| formula | symmetry | system | functional | remark | result | experiment |
|---|---|---|---|---|---|---|
| Zr₃Co₄Zn | #166 | - | DFT (LDA) | - | net magnetization 0.17 μB per atom | - |
| Fr2CuBr5 | P4/mmm | - | hybrid DFT (HSE06) | doubtful: it relaxed to a cell whose proportions differ from the given one's by over 8% | computed band gap 0.51 eV | - |
| YIrAl₄Si₂ | #123 | - | r²SCAN+SOC | - | average DOS within approximately ±0.2 eV of the Fermi level 0.257 states/eV per atom | - |
| Cs2Rb2OIBr | I4mm | - | SevenNet-0 (machine-learned potential) | - | formation energy per atom -1.46 eV per atom | - |
| NbRh | #65 | - | PET-MAD-S 1.6 (machine-learned potential) | - | atomic volume 15.8 Å3/atom | NbRh (P4/mmm): volume 15.38 Å³/atom (diffraction) |
| CaCo2SiSb | I4mm | - | MACE-MPA-0 (machine-learned potential) | - | stiffness matrix element C44 48.84 GPa; Poisson's ratio (Voigt–Reuss–Hill average) 0.260; polycrystalline longitudinal sound velocity 4.870 km/s; S-wave velocity of the polycrystalline material 2.773 km/s; Debye temperature from elastic constants 356.9 K | - |
| MgLaAl₂ | #123 | - | MACE-MPA-0 (machine-learned potential) | - | formation energy per atom -0.24 eV per atom | - |
| LiY2AuO2Te2 | P-4m2 | +2.4% uniaxial strain along [100] | evGW0@r²SCAN | - | computed E_g (direct) 2.176 eV | - |